DFT results

Task: estimate the HSE06 result for Al₃Os₂Ca (P4/mmm).
Answer: density of states within about 0.2 eV of the Fermi level 0.377 states/eV per atom, shear modulus (Hill average) 83.84 GPa, Young's modulus (Hill average) 204.1 GPa, elastic constant C11 272.8 GPa, elastic constant C12 76.78 GPa and elastic constant C13 73.02 GPa

As measured, LiBeN (P21/c) has a volume of 8.58 Å³/atom (diffraction).
Q: What does r²SCAN give for LiBeN (P63/mmc)?
A: The volume is 7.7 Å³ per atom.

Q: What does LDA give for ordered Co₄Si₀.₅Ge₀.₅ (P4/m)?
A: The net magnetic moment is 0.87 μB per atom.

Task: estimate the PBEsol result for V2NiPd5 (I4/mmm).
Answer: density of states within about 0.2 eV of the Fermi level 1.155 states/eV per atom, spin polarisation near the Fermi level 92.50 % and largest spin moment on one atom 1.293 μB

Task: estimate the mBEEF result for FrBiBr6 (R-3).
Answer: volume 39.9 Å³ per atom

Q: What does LDA give for In₃CuLa (Fmm2)?
A: The density of states within about 0.4 eV of the Fermi level is 0.328 states/eV per atom.

Task: estimate the LDA result for C15 Co₂Ti (ε_biax = +1% in the (110) plane).
Answer: calculated band gap 0.00 eV

Q: What does PBEsol give for MgTi2Ta (Cmmm)?
A: The lowest optical phonon at the zone centre (negative if imaginary) is 16.09 cm⁻¹.

Q: What does HSE06 give for Cs₃Cl₂I (P3̄m1)?
A: The calculated band gap is 4.89 eV.

Task: estimate the LDA result for CrTa₃ (P4/mmm).
Answer: density of states within about 0.2 eV of the Fermi level 1.228 states/eV per atom and mean Fermi velocity 4.818 10⁵ m/s

Task: estimate the HSE06 result for Zn₂Pt₂IrNiTa₂ (C222).
Answer: density of states within about 0.2 eV of the Fermi level 0.475 states/eV per atom

Task: estimate the BEEF-vdW result for MgSn5 (Cmmm).
Answer: calculated band gap 0.00 eV